Simulation summary

[r2SCAN0] Ba24HgHf5O36 (space group P-3) (remark: the magnetic order is undecided): maximum on-site magnetic moment = 0.34 Bohr magnetons, magnetic polarization J = 0.02 T, energetic preference for ferromagnetism over the lowest-lying alternative ordering = 221 meV per magnetic atom
[r2SCAN] dimanganese antimonide (space group F-43m): maximum on-site magnetic moment = 4.09 Bohr magnetons, magnetic polarization J = 0.19 T, magnitude of the spin polarisation of the Fermi-level density of states = 75 %; vs experiment: Mn2Sb (Cu2Sb type, P4/nmm): ordered moment 2.13 μB (for Mn, Mn I site); Mn2Sb (P4/nmm): saturation magnetisation 0.29 T (293 K)
[r2SCAN] Zn3RhSe4 (space group P-43m): maximum on-site magnetic moment = 1.57 Bohr magnetons, magnetic polarization J = 0.00 T, energetic preference for ferromagnetism over the lowest-lying alternative ordering = -122.2 meV per magnetic atom
[r2SCAN] Gd12Mg3Al10Si6O48 (space group R-3) (remark: the magnetic order is undecided): maximum on-site magnetic moment = 6.87 Bohr magnetons, magnetic polarization J = 0.00 T, energetic preference for ferromagnetism over the lowest-lying alternative ordering = -1 meV per magnetic atom
[r2SCAN] Fe7Rh6 (space group R-3): maximum on-site magnetic moment = 3.24 Bohr magnetons, magnetic polarization J = 1.76 T, magnitude of the spin polarisation of the Fermi-level density of states = 31 %, energetic preference for ferromagnetism over the lowest-lying alternative ordering = 48 meV per magnetic atom
[r2SCAN+rVV10] Co3O2(CO3) (space group Amm2): maximum on-site magnetic moment = 2.27 Bohr magnetons, magnetic polarization J = 0.00 T, energetic preference for ferromagnetism over the lowest-lying alternative ordering = -111 meV per magnetic atom
[PBEsol] La2CoCuGe2N2 (space group P-4m2) (remark: the magnetic order is undecided): maximum on-site magnetic moment = 0.57 Bohr magnetons, magnetic polarization J = 0.00 T, magnitude of the spin polarisation of the Fermi-level density of states = 0.00 %, energetic preference for ferromagnetism over the lowest-lying alternative ordering = -2 meV per magnetic atom
[r2SCAN+U] Na4Fe5Ge4Si3O24 (space group P1): maximum on-site magnetic moment = 3.99 Bohr magnetons, magnetic polarization J = 0.15 T, energetic preference for ferromagnetism over the lowest-lying alternative ordering = -70 meV per magnetic atom
[r2SCAN+rVV10] Mn4(OH)9F7·H2O (space group P1) (remark: the magnetic order is undecided): maximum on-site magnetic moment = 2.40 Bohr magnetons, magnetic polarization J = 0.46 T, energetic preference for ferromagnetism over the lowest-lying alternative ordering = -1 meV per magnetic atom
[r2SCAN] Heusler Co2HfSn (space group Fm-3m): maximum on-site magnetic moment = 1.23 Bohr magnetons, magnetic polarization J = 0.39 T, magnitude of the spin polarisation of the Fermi-level density of states = 100 %, energetic preference for ferromagnetism over the lowest-lying alternative ordering = 126 meV per magnetic atom; vs experiment: saturation moment per atom 0.3875 μB
[r2SCAN+U] NiSnF4 (space group P-1): maximum on-site magnetic moment = 1.75 Bohr magnetons, magnetic polarization J = 0.00 T, energetic preference for ferromagnetism over the lowest-lying alternative ordering = -12 meV per magnetic atom
[r2SCAN] MnCo5Pt4 (space group P2_1/m): maximum on-site magnetic moment = 3.73 Bohr magnetons, magnetic polarization J = 1.32 T, magnitude of the spin polarisation of the Fermi-level density of states = 37 %, energetic preference for ferromagnetism over the lowest-lying alternative ordering = 20 meV per magnetic atom